Calculated properties

| Formula | Symmetry | Case | Functional | Remark | Result | experimental value |
|---|---|---|---|---|---|---|
| ZnLa2O2 | I4/mmm | - | r²SCAN | - | formation enthalpy -2.49 eV/atom | - |
| GaInAg2Te2Se2 | C2 | (110) surface | r2SCAN+rVV10 | - | surface energy σ 0.39 J m-2 | - |
| Ti2Mn2CoS8 | C2/m | - | r²SCAN | - | crystal elongation from the Wulff construction 1.15; flatness of the equilibrium crystal habit 1.42; percentage area of the main crystallographic form in the equilibrium habit 40 %; ⟨γ⟩_Wulff 0.40 J m-2; E_f of a 5 nm nanoparticle -1.022 eV/atom; equilibrium crystal shape (ECS) sphericity Ψ 0.87 | - |
| La3Ta2N6 | I4/mmm | - | r²SCAN | - | bulk modulus B0 172 GPa | - |
| ZnLa2BaS5 | I4/mcm | - | r2SCAN+rVV10 | - | volume 24.0 Å^3/atom | volume = 24.20 Å³/atom (diffraction) |
| In5P3Te3 | Cm | - | HSE06 | - | calculated Eg 1.10 eV | - |
| CoMnGe | P6_3mc | (11-20) surface | r²SCAN | perhaps lowered by a distortion | surface energy σ 1.55 J m-2 | - |
| CdMg4Ca7O12 | P3m1 | - | PBE0 | - | calculated Eg 5.82 eV | - |
| SnBa6SbN2 | P-6m2 | (10-11) surface | r²SCAN | - | surface energy σ 0.48 J m-2 | - |
| TiS3 | P21/m | neutral S vacancy, S-rich | r2SCAN+rVV10 | - | ΔEf 0.38 eV | - |
| Ti48PS24 | P2/m | spin-restricted | r²SCAN | - | calculated Eg 0.00 eV | - |
| Al2Cu4Ti3 | P6_3/mcm | - | r²SCAN | - | formation enthalpy -0.23 eV/atom | - |